First-principles data

Within PBE0-D3(BJ)//ωB97X-D3(BJ), the gas-phase reaction CoCp(CO)2 + SiCl(OSiH3)3 → CoCl(CO)2 + Si(OSiH3)3(cyclo[CHCHCHCHCH]) (second reactant: a molecular model of a chloride; surface modeled: silica) (remark: not checked against measurements) is found to have a ΔH of reaction at 298 K of 101.2 kJ/mol.
individual Nb atom on free-standing graphene with a pore-6 defect (six atoms of one ring removed) and 6 N substitutionals on the rim sites (in its adsorbed configuration) was studied in r2SCAN+rVV10 (remark: this method missed its lab check), where its distance from the sheet's mid-plane equals 0.00 Å.
The complex formed by C at the O position and a Li interstitial in low quartz (silica) (charge 0, C1 symmetry, atom: the defect's C, with 3 Si as neighbours) was studied in r2SCAN meta-GGA (remark: further local modes may be missing), where its largest eigenvalue of the on-site force-constant matrix (all other atoms held fixed) equals 35.5 eV/Å², its intermediate principal value of the onsite force-constant tensor Φ_ii (all other atoms clamped) equals 29.4 eV/Å² and its lowest eigenvalue of the single-atom Hessian (all other atoms frozen) equals 9.06 eV/Å².
Within HISS, a Si dangling bond (backed by three Si, a model of the Pb1 centre) with added NH2 near the interface of Si4O5N2 on Si(001) (Si side of interface 2, d = 1.1 Å) (remark: one site in one model; shallow levels aren't counted; a lower structure may be missing) is found to have a stable charge q for E_V ≤ E_F ≤ E_C of Si of 0.00 e.
Aniline adsorbed on amorphous Al2O3 with 7.2 OH/nm² (lateral cell area: 1.11 nm²) was studied in r2SCAN+rVV10 (remark: one patch of a glass that a learned potential made; the slab has a lower form), where its μ_cell(after adsorption) − μ_cell(before adsorption), positive for the positive end outward equals 0.41 e Å, its zero-point vibrational energy correction to E_ads equals 0.09 eV and its harmonic-limit adsorption entropy at 250 °C, 1 bar equals -189 J/(mol K).
Within r2SCAN meta-GGA, Ag on Si's site in MoSi2 (I4/mmm) (remark: not checked against measurements; may not be converged with the cell's size) is found to have a solution energy of Ag relative to bulk Ag and bulk Si of 3.01 eV.
Within harmonic transition-state theory on RPBE//rev-vdW-DF2, the loss of one H atom from adsorbed SiHCH2CHCH2 to the Co/Si-terminated CoSi2(110) surface, leaving SiCH2CHCH2* and H* (remark: the surface itself rearranges; the saddle has no imaginary mode on a rigid slab) is found to have a log₁₀ of the forward rate constant k_f (s⁻¹) at 200 °C of 11.6, a log₁₀ of the forward rate constant k_f (s⁻¹) at 300 °C of 12.3 and a log₁₀ of the forward rate constant k_f (s⁻¹) at 400 °C of 12.8.
Within r2SCAN meta-GGA, an In atom (bonded to 5 O at 2.04 to 2.18 Å) in amorphous In-Ga-Zn-O (In:Ga:Zn = 4:2:3) (pristine structure from quench run 1) (remark: such values missed their lab check, which had only other elements; a learned potential made the glass) is found to have a ¹¹⁵In nuclear quadrupole coupling constant (C_Q) of 295 MHz and an asymmetry parameter of the nuclear quadrupole interaction of 0.34.
Within DD-r2SCAN, substitutional Y in diamond cubic silicon (ground-state configuration in each charge state) is found to have a relaxation volume in charge state 0 of 12.0 Å3, a lowest (most negative or least positive) strain derivative of the formation energy among defect orientations, (001) biaxial tension, q = 0 of -131 meV/%, an upper bound over defect orientations of the formation energy change per unit tensile biaxial strain in the (001) plane, defect charge 0 of -75 meV/%, a dE_f/dε for uniaxial stress ∥ [110] (ε > 0 in tension, q = 0, min. over orientations) of -85 meV/% and a rate of change of the formation energy with uniaxial-stress tensile strain along [110], q = 0, highest value over orientations of -29 meV/%.
Within ωB97M-V//PBE0-D3(BJ), gaseous Mo(NEt2)5 is found to have a ground-state multiplicity of 2.
Within r2SCAN meta-GGA, an O atom (bonded to 3 Ga; 3.86 Å from the defect) at an O vacancy holding two H (charge +2; as one H on metal and a hydroxyl; the missing O was bonded to 3 Ga; nearest metals Ga at 1.8 Å, Ga at 1.9 Å, Ga at 2.2 Å, Ga at 2.8 Å and Ga at 2.9 Å) in amorphous-phase Ga2O3 (remark: such values missed their lab check; a learned potential made the glass) is found to have a NQCC C_Q for ¹⁷O of 4.74 MHz and an asymmetry parameter of the nuclear quadrupole interaction of 0.43.
the reaction SiHCl* → SiCl* + H* on Ni-terminated δ-Ni2Si(100) (axes b < a < c) was studied in rev-vdW-DF2, where its d(Si–H) at the transition state for the bond being cleaved equals 2.22 Å, its imaginary frequency of the transition state (magnitude, rigid slab) equals 531 cm⁻¹, its q_Bader(ads) at the TS equals 0.24 e and its ZPE correction to E_a,fwd equals -0.06 eV.
Within r2SCAN meta-GGA, an unsaturated bond on a Ge atom bonded to three other Ge atoms, close to the interface of GeO2 on Ge(001) (Ge side of interface 2, d = 1.4 Å) (remark: one site in one model; shallow levels aren't counted) is found to have a stable charge q for E_V ≤ E_F ≤ E_C of Ge of -1 e.
Butylsilane adsorbed on clean TiN(100) (cell footprint 1.16 nm², gas pressure set to 10 Pa) was studied in transition-state theory on rev-vdW-DF2//r2SCAN+rVV10 (remark: not checked against measurements), where its log10 θ_eq of the intact molecule at 250 °C, neglecting reactions equals -6.8.
Within r2SCAN+rVV10, a substrate-free Hf0.5Zr0.5O2 film with a thickness of 8 cation layers, cut parallel to the (010) plane of the polar Pca21 crystal (P_s along c, interleaved Hf and Zr atomic layers, double-sided H2O adsorption, 2 per side per 27 Å² cell) (remark: not checked against measurements) is found to have an interlayer relaxation between cation layers 1 and 2 relative to the bulk (numbered from the surface, averaged over both faces) of -1.3 %, an interlayer relaxation between cation layers 2 and 3 relative to the bulk (numbered from the surface, averaged over both faces) of 0.0 %, an interlayer relaxation between cation layers 3 and 4 relative to the bulk (numbered from the surface, averaged over both faces) of -0.1 % and an interlayer relaxation between cation layers 4 and 5 relative to the bulk (numbered from the surface, averaged over both faces) of 0.0 %.
hexagonal MgP4Rh6 (P-6m2) was studied in r2SCAN meta-GGA, where its lattice constant a equals 7.026 Å and its c-axis lattice parameter equals 3.533 Å. In experiments on it, a = 7.029, c = 3.519 Å (X-ray diffraction).